According to DFT (LDA), InTe (indium monotelluride) in P6̄m2 has a calculated E_gap of 0.2 eV. Experiment gives InTe (tetragonal TlSe-type, I4/mcm) a band gap of 0.4 eV (77 K, scanning tunnelling spectroscopy).
At the B3PW91 level, InAlSb2 in R3m (+1.5% biaxial strain in the (0001) plane) shows a calculated E_gap of 1.2 eV.
At the DFT (LDA) level, InGaO₃ (indium gallium oxide) in Cmc2₁ (uniaxially strained by -1.5% along [100]) shows a calculated E_gap of 1.7 eV. Experiment gives unstrained InGaO3 (β-Ga2O3 type, C2/m) a band gap of 3.3 eV (approximate).
According to DFT (r2SCAN), ScAl₄Sb₄P in I4̄ has a calculated E_gap of 1.6 eV.
According to HSE12s, GeS (germanium monosulfide) in P3m1 has a calculated E_gap of 1.0 eV. In the lab, GeS (B16, Pnma) shows a band gap of 1.77 eV.
According to hybrid DFT (HSE06), NaHf₂N₃ (sodium hafnium nitride) in P3̄m1 (+1% (0001) biaxial strain) has a calculated E_gap of 3.0 eV.
According to r2SCAN+D3(BJ), ThSe₂Cl₂ in C2/m (ε_biax = +3% in the (001) plane, all other strains zero) has a calculated E_gap of 1.4 eV.
According to hybrid DFT (HSE06), HfCuAl in P4/nmm has a calculated E_gap of 0.0 eV.
At the hybrid DFT (HSE06) level, chalcopyrite cadmium germanium arsenide (uniaxially strained by +1.5% along [110]) shows a calculated E_gap of 0.4 eV. Measurements on unstrained CdGeAs2 (I-42d) find a band gap of 0.53 eV (0 K).
At the hybrid DFT (HSE06) level, the Ba-Ga-Sn compound BaGa₂Sn₃ in P6/mmm shows a calculated E_gap of 0.0 eV.
According to M08-SO, Ti₂SiO₆ in P3̄1m has a calculated E_gap of 6.0 eV.
At the RS-DDH level, Be₂SnGeAs₄ in I4̄ (+2% (001) biaxial strain) shows a calculated E_gap of 1.1 eV.